Zr3Au (P4/mmm, tetragonal), keeping the Nb3Au lattice by r2SCAN => D(E) averaged from about 0.2 eV below to about 0.2 eV above EF 1.119 states/eV per atom, mean Fermi velocity ⟨vF⟩ 3.652 10⁵ m/s, orientationally averaged unscreened plasma frequency 5.703 eV, in-plane Drude plasma frequency 6.030 eV, ħω_p,c 4.985 eV, product of resistivity and electron mean free path, averaged over directions 7.295 10⁻¹⁶ Ω m²
Li2NbAsO6 (R-3, rhombohedral) by HSE06 => ΔHf -2.1 eV per atom
Cs2ZrBr3Cl3 (P1, triclinic) by PET-OMAD-S (machine-learned potential) => aggregate shear-wave velocity VS 1.153 km s⁻¹, θD^el 120.0 K
Ta2V3 (Fmmm, orthorhombic) by r2SCAN+SOC => mean atomic volume 15 Å³ per atom
ordered Si0.5Ge0.125Sn0.375 (Cmm2, orthorhombic), +4.5% isotropic strain within the (001) plane by LDA => D(E) averaged from about 0.2 eV below to about 0.2 eV above EF 0.044 states/eV per atom, strain energy 34.10 meV atom⁻¹, direction-averaged in-plane stress σip (positive for tension) 4.652 GPa
Pd3AgCu2 (P-3m1, trigonal), shear strain of +2.4% between the [11-20] and [0001] directions by EAM (force field) => frequency of the lowest Γ-point optical mode (negative values denote imaginary frequencies) 39.34 1/cm
CsLiZnO2 (I-4m2, tetragonal) by HLE16 (remark: doubtful) => harmonic mean of the directional hole effective masses 3.635 m0
YScO3 (yttrium scandate) (Imma, orthorhombic) by optB88-vdW => mean atomic volume 13 Å³ per atom
In3P2As (Pmn21, orthorhombic) by HISS => computed minimum direct energy gap 1.261 eV
SbP3O4F4 (P1), on the lattice of SbAs3O4F4 by rVV10 => mean nearest-neighbor separation 1.693 angstrom, mean distance between the phosphorus site and the 3 closest atoms 1.664 angstrom
InGaZnO4 (IGZO) (R3m, rhombohedral), under 2.5 GPa pressure by PET-OMAD-S (machine-learned potential) => lattice thermal conductivity (κxx + κyy + κzz)/3 at 300 K 18.62 W/m·K, in-plane (⊥ c) lattice thermal conductivity at 300 K 22.52 W/m·K, lattice contribution to the c-axis thermal conductivity at 300 K 10.82 W/m·K, isotropic average of the lattice thermal conductivity tensor at 300 K in the absence of isotopic disorder 19.12 W/m·K
Ca2WO5 (C2/c, monoclinic) by PBEsol => computed energy gap 2.4 eV
MgZnS2 (P3m1) by PET-MAD-S 1.6 (machine-learned potential) => lattice thermal conductivity (κxx + κyy + κzz)/3 at 300 K 18.98 W/m·K, in-plane (⊥ c) lattice thermal conductivity at 300 K 20.20 W/m·K, lattice contribution to the c-axis thermal conductivity at 300 K 16.52 W/m·K, isotropic average of the lattice thermal conductivity tensor at 300 K in the absence of isotopic disorder 19.89 W/m·K
SrZrPd2 (P4/mmm), -1% biaxial strain in the (001) plane by HSE06 => D(E) averaged from about 0.2 eV below to about 0.2 eV above EF 0.533 states/eV per atom, mean Fermi velocity ⟨vF⟩ 4.799 10⁵ m/s, strain energy 2.403 meV atom⁻¹, direction-averaged in-plane stress σip (positive for tension) -1.719 GPa
CaRuZn2 (P4/mmm, tetragonal) by SCAN => ΔHf -0.1 eV per atom
KTlS5 (Cm, monoclinic) by PBEsol => electron effective mass m* 0.72 m0
Au3Cu2 (Immm, orthorhombic) by PBEsol+SOC => D(E) averaged from about 0.2 eV below to about 0.2 eV above EF 0.282 states/eV per atom
BiSbAlS4Cl (Cm) by r2SCAN+D3(BJ) => mean atomic volume 22 Å³ per atom
Cd4ZnS4Se (R3m), +1.2% biaxial strain in the (0001) plane by HSE06 => computed minimum direct energy gap 2.079 eV
TmBi2O4Br (P4/mmm) by PBEsol+U => mean atomic volume 17 Å³ per atom; vs experiment: volume = 16.95 Å³/atom (diffraction)
Ba2CaRuSe6 (I4/m, tetragonal) by HSE06 (remark: doubtful) => computed energy gap 0.9 eV
CrO (chromium(II) oxide) (P42/mmc, tetragonal) by LDA+U (remark: not the ground state; doubtful) => frequency of the lowest Γ-point optical mode (negative values denote imaginary frequencies) 187.3 1/cm
PbTa2O6 (lead metatantalate) (P4/mmm, tetragonal) by MACE-MPA-0 (machine-learned potential) => mean atomic volume 14 Å³ per atom
Sb2Se2Te (R3m, rhombohedral), -1% [0001] uniaxial strain by HSE06+D3(BJ) => mean atomic volume 27 Å³ per atom; vs experiment: unstrained Sb2Se2Te (R3m): volume = 28.79 Å³/atom (diffraction)